DFT results

## V (space group Fd-3m)
DFT (PBEsol) results
average volume per atom: 13.3 Å^3/atom
experiment: V (Im-3m): volume 13.86 Å³/atom (diffraction)

## tetragonal Cu₂SrO₂ (space group I4₁/amd), -1% uniaxial strain along [001]
PET-OMat-S (machine-learned potential) results
average volume per atom: 15.0 Å^3/atom

## cubic CdNaP (space group F4̄3m)
r2SCAN meta-GGA results
average volume per atom: 21.5 Å^3/atom

## orthorhombic SnGe (space group Pmma), at 6 GPa
r2SCAN meta-GGA results
average volume per atom: 26.3 Å^3/atom

## tetragonal Al₄GaP₅ (space group I4̄m2)
GFN1-xTB (tight binding) results
average volume per atom: 21.6 Å^3/atom

## rhombohedral AlGaB₃N₅ (space group R3m), +1.5% biaxial strain in the (0001) plane
r2SCAN+D4 results
average volume per atom: 8.0 Å^3/atom

## monoclinic PtSn₂S₃Se₃ (space group Cm)
r2SCAN+rVV10 results
average volume per atom: 23.2 Å^3/atom

## monoclinic InSc₂N₃ (space group C2/c)
PET-OMat-S+D3(BJ) (machine-learned potential) results
average volume per atom: 11.7 Å^3/atom